DFT results

W3Mn3Pt2 (P-6m2), +1.5% biaxial strain in the (11-20) plane / DFT (PBEsol) / volume: 14.0 Å³/atom
Ca3In2As4 (Pnnm), +1.5% biaxial strain in the (010) plane / HSEsol / calculated smallest direct gap: 0.719 eV
cubic aluminum antimonide, under biaxial strain of -3.6% in the (001) plane, other dimensions fixed / DFT (PBE) / energy relative to the unstrained cell: 30.23 meV/atom / mean in-plane stress, positive in tension: -4.769 GPa
Al₃InN₃As (P3m1), under biaxial strain of +3% in the (0001) plane, other dimensions fixed / DFT (PBEsol) / density of states within about 0.2 eV of the Fermi level: 0.118 states/eV per atom / energy relative to the unstrained cell: 20.51 meV/atom / mean in-plane stress, positive in tension: 7.325 GPa
Ti₂KCP (P4mm), under biaxial strain of -2.25% in the (110) plane, other dimensions fixed / DFT (PBEsol) / energy relative to the unstrained cell: 9.024 meV/atom / mean in-plane stress, positive in tension: -3.137 GPa
Pb2ZrHfO6 (Pmm2) / DFT-LDA (remark: doubtful) / hole mass (harmonic mean over directions): 0.536 m_e
GeBi2S2Te2 (I-4m2), at 2 GPa / DFT-LDA / volume: 27.6 Å³/atom
GaTlPAs (Ima2) / DFT (PBEsol) / density: 6.365 g/cm³ / mean distance to the nearest neighbour: 2.466 Å / lattice constant a: 8.203 Å / lattice constant b: 8.212 Å / lattice constant c: 11.77 Å
magnesium dititanate (Cmc2₁) / DFT (PBE) / density: 3.564 g/cm³ / mean distance to the nearest neighbour: 1.926 Å / lattice constant a: 3.766 Å / lattice constant b: 9.951 Å / lattice constant c: 9.947 Å / shortest distance from Ti to another atom: 1.871 Å; vs lab value: MgTi2O5 (Cmcm): density = 3.58 g/cm³
In2AlAs3 (I-4m2) / DFT (PBEsol) / shear modulus (Hill average): 30.25 GPa / Young's modulus (Hill average): 77.87 GPa / elastic constant C11: 108.5 GPa / elastic constant C12: 27.79 GPa / elastic constant C13: 47.55 GPa
clinoenstatite (magnesium metasilicate), under biaxial strain of +1.6% in the (010) plane / mBJ / calculated smallest direct gap: 6.946 eV; vs lab value: unstrained MgSiO3 (enstatite, Pbca): band gap = 8.8 eV (300 K, normal-incidence specular reflectance)
silicon-III, under biaxial strain of +3% in the (001) plane / DFT-LDA / energy relative to the unstrained cell: 18.84 meV/atom / mean in-plane stress, positive in tension: 5.693 GPa
L12 Pt₃Ag / r2SCAN+rVV10 / energy of formation: 0.00 eV/atom
ZrSiC₂ (R3m) / DFT (PBE) / hole mass (harmonic mean over directions): 0.826 m_e
C15 Zn₂Hf (Fd-3m) / DFT (PBEsol) / lattice constant a: 7.232 Å / density: 10.86 g/cm³ / mean distance to the nearest neighbour: 2.704 Å; vs lab value: a = 7.32 Å (diffraction)
Al₂Cr₃TiC₂ (P3m1), shear strain of +3.38% between the [1-100] and [11-20] directions / DFT (PBE) / density of states within about 0.2 eV of the Fermi level: 0.601 states/eV per atom